Computed values

GGA-PBEsol run on HfFe4Ag [F-43m] (remark: without LO-TO splitting) finished: highest phonon wavenumber at q = 0 (without LO–TO splitting) = 322 cm-1
GGA-PBEsol run on K2CdZnF6 [Fm-3m] (remark: without LO-TO splitting) finished: highest phonon wavenumber at q = 0 (without LO–TO splitting) = 522 cm-1
GGA-PBEsol run on CaAu2Sn7 [I4/mmm] (remark: without LO-TO splitting) finished: highest phonon wavenumber at q = 0 (without LO–TO splitting) = 159 cm-1
SevenNet-0 (machine-learned potential) run on ZrGeO4 [Cmmm] (remark: without LO-TO splitting) finished: highest phonon wavenumber at q = 0 (without LO–TO splitting) = 750 cm-1 [observed: ZrGeO4 (I41/a): highest zone-centre phonon 802 cm⁻¹ (powder, Raman spectroscopy)]
PET-OMat-S (machine-learned potential) run on Sr2Co2CuO5 [Amm2] (remark: without LO-TO splitting) finished: highest phonon wavenumber at q = 0 (without LO–TO splitting) = 540 cm-1
LDA run on Y2ScAlO6 [R-3] (remark: without LO-TO splitting) finished: highest phonon wavenumber at q = 0 (without LO–TO splitting) = 740 cm-1
GGA-PBEsol run on Zr4Pd5In [P4/mmm] (remark: without LO-TO splitting) finished: highest phonon wavenumber at q = 0 (without LO–TO splitting) = 197 cm-1
PET-OMat-S (machine-learned potential) run on zinc-blende SiGe [F-43m] (remark: without LO-TO splitting) finished: highest phonon wavenumber at q = 0 (without LO–TO splitting) = 399 cm-1 [observed: Si0.5Ge0.5 (diamond-type random alloy, Fd-3m): highest zone-centre phonon 490 cm⁻¹ (film, 300 K, Raman scattering)]
SevenNet-l3i5 (machine-learned potential) run on NaTlRuF6 [F-43m] (remark: without LO-TO splitting) finished: highest phonon wavenumber at q = 0 (without LO–TO splitting) = 533 cm-1
GGA-PBEsol run on Ta3PdIr2 [P4/mmm] (remark: without LO-TO splitting) finished: highest phonon wavenumber at q = 0 (without LO–TO splitting) = 185 cm-1
SevenNet-l3i5 (machine-learned potential) run on CsCl-type UAs (remark: without LO-TO splitting) finished: highest phonon wavenumber at q = 0 (without LO–TO splitting) = 142 cm-1
HSEsol run on SrScIr2Ga2 [P-3m1] (remark: without LO-TO splitting) finished: highest phonon wavenumber at q = 0 (without LO–TO splitting) = 276 cm-1
SevenNet-0 (machine-learned potential) run on B2 PuSe (remark: without LO-TO splitting) finished: highest phonon wavenumber at q = 0 (without LO–TO splitting) = 89 cm-1
SevenNet-0+D3(BJ) (machine-learned potential) run on GaSBr [Amm2] (remark: doubtful: it relaxed to a cell whose proportions differ from the given one's by over 8%; without LO-TO splitting) finished: highest phonon wavenumber at q = 0 (without LO–TO splitting) = 370 cm-1
MACE-MPA-0 (machine-learned potential) run on HfV2C2 [Immm] (remark: without LO-TO splitting) finished: highest phonon wavenumber at q = 0 (without LO–TO splitting) = 639 cm-1
MACE-MPA-0 (machine-learned potential) run on CrNi6Sb [P4/mmm] (remark: without LO-TO splitting) finished: highest phonon wavenumber at q = 0 (without LO–TO splitting) = 240 cm-1
GGA-PBEsol run on Pt2Pd3 [I4/mmm] (remark: without LO-TO splitting) finished: highest phonon wavenumber at q = 0 (without LO–TO splitting) = 213 cm-1
GGA-PBEsol run on ThCr2Si2-type BaPd2As2 [I4/mmm] (remark: without LO-TO splitting) finished: highest phonon wavenumber at q = 0 (without LO–TO splitting) = 181 cm-1
rVV10 run on Rh5Co [P-3m1] (remark: without LO-TO splitting) finished: highest phonon wavenumber at q = 0 (without LO–TO splitting) = 257 cm-1
HSE06 run on CaLa5S8 [I-4] (remark: without LO-TO splitting) finished: highest phonon wavenumber at q = 0 (without LO–TO splitting) = 280 cm-1
GGA-PBEsol run on TaMnGa [I4mm] (remark: without LO-TO splitting) finished: highest phonon wavenumber at q = 0 (without LO–TO splitting) = 244 cm-1
HSE06+D3(BJ) run on C6H16Cu2N2O12 [P-1], at 0.5 GPa (remark: without LO-TO splitting) finished: highest phonon wavenumber at q = 0 (without LO–TO splitting) = 3614 cm-1
GGA-PBEsol run on zinc-blende SiSn (remark: without LO-TO splitting) finished: highest phonon wavenumber at q = 0 (without LO–TO splitting) = 343 cm-1
GGA-PBEsol run on Sr2Te3 [P-1] (remark: without LO-TO splitting) finished: highest phonon wavenumber at q = 0 (without LO–TO splitting) = 135 cm-1
GGA-PBEsol run on Mg3WN4 [I-42m] (remark: without LO-TO splitting) finished: highest phonon wavenumber at q = 0 (without LO–TO splitting) = 895 cm-1
GGA-PBEsol run on LuAu2 [P6/mmm], +1.2% uniaxial strain along [0001] (remark: without LO-TO splitting) finished: highest phonon wavenumber at q = 0 (without LO–TO splitting) = 158 cm-1
HSE06+D3(BJ) run on C10H8N2S [P-1] (remark: without LO-TO splitting) finished: highest phonon wavenumber at q = 0 (without LO–TO splitting) = 3243 cm-1
r²SCAN+D3(BJ) run on C26H17F2NO4 [P-1], at 2 GPa (remark: without LO-TO splitting) finished: highest phonon wavenumber at q = 0 (without LO–TO splitting) = 3274 cm-1
HSE06 run on Y2Fe2In [Cmmm] (remark: without LO-TO splitting) finished: highest phonon wavenumber at q = 0 (without LO–TO splitting) = 362 cm-1
PET-OMat-S (machine-learned potential) run on Ba2Mg2Sb3 [C2/m] (remark: without LO-TO splitting) finished: highest phonon wavenumber at q = 0 (without LO–TO splitting) = 250 cm-1
GGA-PBEsol run on TiInF6 [R-3] (remark: without LO-TO splitting) finished: highest phonon wavenumber at q = 0 (without LO–TO splitting) = 476 cm-1
GGA-PBEsol run on Au7Co [Fm-3m] (remark: not the ground state; without LO-TO splitting) finished: highest phonon wavenumber at q = 0 (without LO–TO splitting) = 170 cm-1